compound & symmetry & system & measured & method & remark & result \\
\hline
ordered Sn0.5Ge0.5Te(110) slab & P4/mmm & 6.1-Å-thick slab & - & r2SCAN & - & electron affinity 3.57 eV \\
Pb3S2Se & P-3m1 & Sb replacing Pb (Sb_Pb) (next to 3 S and 3 Se), Sb doping level: 16.7% & - & revTPSS & - & calculated gap between filled and empty levels 0.000 eV \\
beta-antimony tetroxide(001) slab & C2/c & 6.5-Å-thick slab & - & SevenNet-l3i5 (machine-learned potential) & - & surface energy 0.89 J/m² \\
AlCl3 (aluminum chloride) & C2/m & isolated sheet, 1 monolayer & - & PBE+D4 & - & ionization energy 8.01 eV \\
Fe3Co4 & I4mm & - & - & PBEsol & - & density of states within about 0.4 eV of the Fermi level 0.959 states/eV per atom; spin polarisation near the Fermi level -58.60 %; largest spin moment on one atom 2.636 μB \\
NbN (niobium nitride) & - & slab model of the (10-10) surface, ~8 Å thick, outermost Nb replaced by Hf & - & PBE & - & mean distance to the nearest neighbour 2.168 Å; height between the outermost atoms 6.598 Å; distance from a replaced site to the nearest atom of the rest of the film 2.155 Å \\
W (tungsten) & Im-3m & - & - & PBEsol & - & density of states within about 0.2 eV of the Fermi level 0.449 states/eV per atom; mean Fermi velocity 8.232 10⁵ m/s \\
fcc indium(110) slab & - & 10.1-Å-thick slab & In (I4/mmm): mean surface energy = 0.674 J/m² (high temperature, near melting point) & PBE & - & surface energy 0.35 J/m² \\
Cd3In2GeO8 & Cm & - & - & LDA & - & mean distance from In to its 6 nearest neighbours 2.213 Å \\
Cs2SnI6 (cesium tin(IV) iodide) & Fm-3m & neutral Sn-on-I antisite (Sn_I), pure-element reservoirs, 36-atom supercell & - & LDA & doubtful: it includes the strain energy of another functional's geometry & formation energy 0.86 eV \\
1T-platinum diselenide & P-3m1 & - & a = 3.728, c = 5.081 Å (Cd(OH)2 type, 293 K, X-ray powder diffraction), density = 9.53 g/cm³ & PBE+D3(BJ) & - & lattice constant a 3.772 Å; lattice constant c 4.818 Å; density 9.877 g/cm³; mean distance to the nearest neighbour 2.526 Å; mean spacing of the layers 4.818 Å \\
ordered GaP0.5As0.5(11-20) slab & P3m1 & 7.8-Å-thick slab & - & r2SCAN+SOC & doubtful: it includes the strain energy of another functional's geometry & surface energy 0.69 J/m² \\
In3PAs2(11-20) slab & P3m1 & 8.5-Å-thick slab & bulk In3PAs2 (alloy, F-43m): band gap = 0.7 eV (0 K, transmission edge and photoluminescence) & optB88-vdW & - & calculated band gap 0.91 eV \\
ordered Sn0.5Ge0.5O2 & P2/c & - & - & PBE & - & shortest distance between two atoms 1.890 Å \\
Ti3Ta3Al2C4 & P-3m1 & Mo substituting for Ta (6-fold site), 1 in 12 & - & PET-OMat-S (machine-learned potential) & - & substitution energy 1.15 eV \\
Ruddlesden-Popper Ba2SnO4 & I4/mmm & (001) surface, 13.2 Å film & - & LDA & - & ionization energy 4.07 eV \\